{"compound": "Hf1 Nb1 S8 Sn2", "space_group": "Cm", "method": "PBE+D3(BJ)", "formation energy [eV/atom]": -0.90}
{"compound": "alpha-NaS", "system": "under 1 GPa pressure", "method": "PET-OMAD-S (machine-learned potential)", "lowest zone-center optical phonon frequency (negative if imaginary) [cm^-1]": 53.01}
{"compound": "Ge3Si3N8", "space_group": "R3", "method": "mBJ", "conduction-band effective mass [m_e]": 0.34}
{"compound": "Mo1 N4 Nb2 Ti1", "space_group": "P3m1", "system": "biaxial ε∥ = +0.5%, (112̄0) plane", "method": "DFT (PBEsol)", "calculated band gap [eV]": 0.00}
{"compound": "P2 Pb1 Sn1", "space_group": "P3m1", "method": "B3PW91", "calculated band gap [eV]": 1.35}
{"compound": "Nb1 O5 Ta1", "space_group": "P2₁/m", "system": "biaxial ε∥ = +1.2%, (001) plane", "method": "DFT (PBEsol)", "maximum first-shell Ta–neighbour separation r_max [Å]": 2.135, "lattice strain perpendicular to the (001) planes [%]": -0.769}
{"compound": "Sb2 Te3", "space_group": "R3̄m", "system": "under 8 GPa pressure", "experimental value": "Sb2 Te3 (R-3m) at ambient pressure: volume 31.24 Å³/atom (diffraction)", "method": "PBE+D3", "cell volume per atom [Å³/atom]": 28.5}
{"compound": "Cd1 Ge1 S2", "space_group": "I4/mcm", "system": "constrained to the CdSnS₂ lattice", "method": "LAK", "near-Fermi-level density of states (DOS, window half-width ≈ 0.4 eV) [states/eV per atom]": 0.290}
{"compound": "Ag5 Zn3", "space_group": "Pm", "system": "constrained to the Au₃Ag₅ lattice", "method": "DFT (PBEsol)", "near-Fermi-level density of states (DOS, window half-width ≈ 0.2 eV) [states/eV per atom]": 0.290}
{"compound": "Hf2 Mo1 N4 W1", "space_group": "P4mm", "system": "constrained to the Hf₂ZrMoN₄ lattice", "method": "DFT (PBE)", "near-Fermi-level density of states (DOS, window half-width ≈ 0.2 eV) [states/eV per atom]": 0.529}
{"compound": "Cr2 N5 Nb3", "space_group": "C2/m", "system": "biaxial ε∥ = +3.6%, (100) plane", "method": "DFT (PBE)", "lattice parameter a [Å]": 9.740, "b-axis lattice constant [Å]": 4.466, "lattice constant c [Å]": 7.062, "density [g/cc]": 7.128, "mean nearest-neighbour distance [Å]": 2.099, "shortest N nearest-neighbour distance [Å]": 2.044}
{"compound": "CdZn3SSe3", "space_group": "R3m", "system": "+1% uniaxial strain along [1-100]", "method": "r2SCAN meta-GGA", "hole conductivity effective mass (directional harmonic mean) [m_e]": 0.332, "strain energy per atom [meV/atom]": 0.465, "uniaxial tensile stress (negative in compression) [GPa]": 0.709}